Calculations on rutile SnO2 in P42/mnm (+3% shear strain between [100] and [001]) with DD-r2SCANH yield a calculated smallest direct gap of 3.697 eV. Experiment gives unstrained SnO2 (tetragonal, P42/mnm) a band gap of 3.6 eV.

Calculations on rhombohedral InGa3Al4As8 in R3m with GFN1-xTB (tight binding) yield a volume of 22.9 Å³/atom.

Calculations on trigonal SrMg2AsP in P3m1 (3 + 3 superlattice) with PBEsol yield a volume of 23.7 Å³/atom.

Calculations on tetragonal Pd2CuZn5 in I4/mmm with MACE-MPA-0 (machine-learned potential) yield a lowest optical phonon at the zone centre (negative if imaginary) of 55.75 cm⁻¹.

With WC, we obtain for MgSc2Zr in P4mm a density of states within about 0.2 eV of the Fermi level of 1.209 states/eV per atom and a mean Fermi velocity of 2.073 10⁵ m/s.

Calculations on cubic Nb2MoRu in Fm-3m with mBEEF yield a density of states within about 0.2 eV of the Fermi level of 0.476 states/eV per atom and a mean Fermi velocity of 4.055 10⁵ m/s.

With HSE06, we obtain for tetragonal ZnGeP2 in P-4m2 a calculated band gap of 0.98 eV. In the lab, ZnGeP2 (I-42d) shows a band gap of 2.0 eV (single crystal, absorption edge and electroreflectance).

With PBEsol, we obtain for tetragonal Ta2NbSi2 in P4/mbm an elastic constant C33 of 311.9 GPa, an elastic constant C44 of 148.3 GPa, a Poisson's ratio (Hill average) of 0.260, a longitudinal speed of sound in a polycrystal of 5.910 km/s, a transverse speed of sound in a polycrystal of 3.365 km/s and an elastic Debye temperature of 446.3 K.

Calculations on TiTaAl in P63/mmc with WC yield a calculated band gap of 0.00 eV.

Calculations on hexagonal Hg3SeTe2 in P63mc with WC yield a volume of 32.6 Å³/atom.

With MACE-MPA-0 (machine-learned potential), we obtain for tetragonal CuAlSnSe4 in I-4 an energy of formation of -0.52 eV/atom.

With optPBE-vdW, we obtain for GaAlB2Sb4 in Pmm2 (+2% biaxial strain in the (001) plane) (remark: without LO-TO splitting) a top optical phonon of 478 cm-1.

With PBEsol, we obtain for rhombohedral BaSrSTe in R3m a calculated smallest direct gap of 1.931 eV.

With MS1, we obtain for B2 LaIn a volume of 30.5 Å³/atom.

With PET-OMat-S (machine-learned potential), we obtain for cubic NbOsBi in F-43m an energy of formation of 0.14 eV/atom.

Calculations on orthorhombic ZnV2O6 in Amm2 (+1% biaxial strain in the (001) plane) with DD-r2SCANH yield a calculated band gap of 4.58 eV. In the lab, unstrained ZnV2O6 (C2/m) shows a band gap of 2.09 eV (powder, diffuse reflectance).

Calculations on tetragonal BeMgZn2Te4 in P-42m with r2SCAN+D3(BJ)-ATM yield a mean electronic relative permittivity of 6.834, a long-wavelength refractive index (mean over directions) of 2.614 and a birefringence (extraordinary less ordinary index) of 0.000.

Calculations on trigonal Sb2Al2N3P in P3m1 with SevenNet-l3i5 (machine-learned potential) (remark: doubtful: it relaxed to a cell whose proportions differ from the given one's by over 8%) yield a lowest optical phonon at the zone centre (negative if imaginary) of 36.29 cm⁻¹.

With PBEsol, we obtain for tetragonal HfMn3P2 in I4mm a transverse speed of sound in a polycrystal of 3.282 km/s and an elastic Debye temperature of 463.3 K.

Calculations on orthorhombic Cs2HgClBr3 in Immm (+1% biaxial strain in the (100) plane) with r2SCAN yield an energy relative to the unstrained cell of 0.741 meV/atom and a mean in-plane stress, positive in tension of 0.297 GPa.

With mBEEF, we obtain for Rb2CdO2 in I4/mmm a hole mass (harmonic mean over directions) of 2.514 m_e.

With optB88-vdW, we obtain for BaZrAs2 in P63/mmc a lowest optical phonon at the zone centre (negative if imaginary) of 57.92 cm⁻¹.

Calculations on tetragonal Pd2AgSn in P4/mmm (on the lattice of Au2AgSn) with OFR2 (remark: doubtful) yield a mean Fermi velocity of 6.939 10⁵ m/s.

Calculations on hexagonal TiMoCAs in P-6m2 with PBEsol yield a lowest optical phonon at the zone centre (negative if imaginary) of 104.4 cm⁻¹, a resistivity from phonons at 300 K (in the basal plane) of 49.22 μΩ cm, a resistivity from phonons at 300 K (along c) of 41.06 μΩ cm, an electron-phonon coupling constant λ of 0.609 and an electrons' mean free path at 300 K of 3.698 nm.

Calculations on In2Ga2As3Sb in P3m1 (-1.6% uniaxial strain along [1-100]) with r2SCAN50 yield a volume of 25.8 Å³/atom.

Calculations on tetragonal MoZnAl2 in I-4m2 with HSE06 yield a shear modulus (Hill average) of 112.9 GPa, a Young's modulus (Hill average) of 270.6 GPa, an elastic constant C11 of 270.2 GPa, an elastic constant C12 of 128.6 GPa, an elastic constant C13 of 61.26 GPa and an elastic constant C33 of 305.4 GPa.

Calculations on geikielite (MgTiO3) (+3% biaxial strain in the (11-20) plane, other dimensions held) with r2SCAN+D3(BJ)-ATM yield a calculated smallest direct gap of 3.901 eV. When unstrained MgTiO3 (geikielite, R-3) is measured, the band gap is 3.7 eV.

With rigid-ion Morse (force field), we obtain for rhombohedral Sn3GeO8 in R-3 a volume of 10.5 Å³/atom.

With HSE06, we obtain for orthorhombic Ca2MgNi2 in Immm a volume of 21.1 Å³/atom.

Calculations on orthorhombic TaRh2B4 in Immm (+1.5% uniaxial strain along [001], other dimensions held) with r2SCAN (remark: without LO-TO splitting) yield a top optical phonon of 714 cm-1.

With DD-RSH-CAM, we obtain for TeOF2 in Pca21 a calculated band gap of 6.41 eV.

With r2SCAN+SOC, we obtain for monoclinic AlInGa2N2As2 in Pm (+3% biaxial strain in the (001) plane) a calculated smallest direct gap of 0.269 eV.